First-principles data

| Formula | Space group | System | expt. | Method | Remark | Mean atomic volume [A^3/atom] |
|---|---|---|---|---|---|---|
| Cu5Ag2 | I4/mmm | - | - | PBEsol | - | 13 |
| rocksaline WMgN2 | - | - | - | PBEsol | - | 10 |
| Ga3AlBAs5 | R3m | - | - | r2SCAN+SOC | - | 21 |
| HfSnPt2S8 | P2/m | -2% biaxial strain in the (001) plane | - | rVV10 | - | 21 |
| Mn2CoGe | P4/mmm | - | - | rVV10 | - | 12 |
| alpha-lead dioxide | - | - | volume = 13.49 Å³/atom (diffraction) | r²SCAN | - | 14 |
| AlW2Nb | I41/amd | - | - | r2SCAN+SOC | - | 16 |
| SnAuCu | I4/mmm | +3% biaxial strain in the (001) plane | - | HSE06 | - | 19 |
| Co7Ru5 | P3m1 | - | - | PBEsol | - | 12 |
| dihafnium selenide (Hf2Se) | P63/mmc | - | - | HSE06 | - | 21 |
| C14H4F6N4 | P-1 | - | volume = 11.05 Å³/atom (100 K, diffraction) | PBEsol+D3 | - | 10 |
| InSc2S | R-3m | -3% uniaxial strain along [1-100] | - | r2SCAN+D3(BJ)-ATM | - | 20 |
| Ga6Ni5Mn | Immm | +2% biaxial strain in the (001) plane | - | PET-OMat-S (machine-learned potential) | not the ground state | 13 |
| In2SeS | P-3m1 | - | - | r2SCAN+D3(BJ) | - | 28 |
| GaAlAu2O4 | R-3m | - | - | PET-OMat-S (machine-learned potential) | - | 12 |
| Mo3S4 | R-3 | -0.75% uniaxial strain along [1-100] | unstrained Mo3S4 (R-3): volume = 18.99 Å³/atom (diffraction) | r²SCAN | - | 19 |
| C3H5N3O8 | Cmc21 | - | volume = 10.48 Å³/atom (293 K, diffraction) | r2SCAN+D3(BJ) | - | 10 |
| WMg3N4 | C2/m | - | - | MACE-MPA-0 (machine-learned potential) | - | 13 |
| Sc5AsBi4 | Immm | - | - | PET-OMat-S (machine-learned potential) | - | 26 |
| Ca3BaS4 | P4/mmm | - | - | MS0 | - | 26 |
| Hf2PbSrO6 | Imm2 | - | - | PBEsol | - | 14 |
| KRb2As | P63/mmc | -0.5% biaxial strain in the (0001) plane | - | PBEsol | - | 39 |
| Pd8Pt2Mn | C2/m | spins ferromagnetic | - | PBEsol | - | 15 |
| GaInBa2O5 | Cm | -0.5% biaxial strain in the (001) plane | - | PBEsol | - | 16 |
| Al2GaB2Sb5 | R3m | at 4 GPa | - | r2SCAN-L | - | 23 |
| BaMg6Ag4 | P-6m2 | - | - | MACE-MPA-0 (machine-learned potential) | - | 23 |
| RuHf2Ge2 | P4/mbm | - | - | HSE06 | - | 17 |
| Co2Ru3 | I4/mmm | -1.2% uniaxial strain along [001] | - | PBEsol | - | 12 |
| ScSeCl | Pmmn | - | - | PET-OMAD-S+D3(BJ) (machine-learned potential) | - | 23 |
| Ga4Al3InAs6P2 | Cm | - | - | r²SCAN | - | 23 |
| Zn4SSe3 | Amm2 | -0.5% uniaxial strain along [010] | - | r²SCAN | - | 22 |
| Pd3Sc2Y | P4/mmm | -1.6% biaxial strain in the (001) plane | - | PET-MAD-S 1.6 (machine-learned potential) | - | 19 |